[PET-OMAD-S (machine-learned potential)] wurtzite zinc(II) selenide: average volume per atom = 22.4 Å^3/atom; vs experiment: volume 22.39 Å³/atom (diffraction)
[AM05] ZrMo5N6 in C2/m: average volume per atom = 10.2 Å^3/atom
[PET-OMAD-S (machine-learned potential)] CoNiSi4 in P4/mmm, -2.4% uniaxial strain along [100]: average volume per atom = 12.5 Å^3/atom
[r²SCAN] silicon dioxide in Ama2: average volume per atom = 15.2 Å^3/atom; vs experiment: SiO2 (P3121): volume 12.58 Å³/atom (diffraction)
[MACE-MPA-0 (machine-learned potential)] nickel monosilicide in F-43m: average volume per atom = 17.1 Å^3/atom; vs experiment: NiSi (Pnma): volume 12.10 Å³/atom (diffraction)
[LDA] Zr2AgCuSi4 in P-4m2, +0.5% uniaxial strain along [110]: average volume per atom = 15.6 Å^3/atom
[EAM (force field)] Ta2WCo9 in R3m, +0.75% uniaxial strain along [0001]: average volume per atom = 12.3 Å^3/atom
[PBE] zinc-blende SiGe: average volume per atom = 22.1 Å^3/atom
[PBE] tetragonal tungsten silicide, -1.5% biaxial strain in the (001) plane: average volume per atom = 13.4 Å^3/atom; vs experiment: unstrained WSi2 (I4/mmm): volume 13.48 Å³/atom (diffraction)
[PET-OMat-S (machine-learned potential)] WMoO6 in Pmma, Pmma order with 67% unlike pairs: average volume per atom = 14.3 Å^3/atom
[PET-OMat-S (machine-learned potential)] InAlPSb in R3m, -1.2% biaxial strain in the (0001) plane: average volume per atom = 27.5 Å^3/atom
[PBEsol] θ-aluminium oxide in C2/m: average volume per atom = 9.5 Å^3/atom; vs experiment: volume 9.37 Å³/atom (diffraction)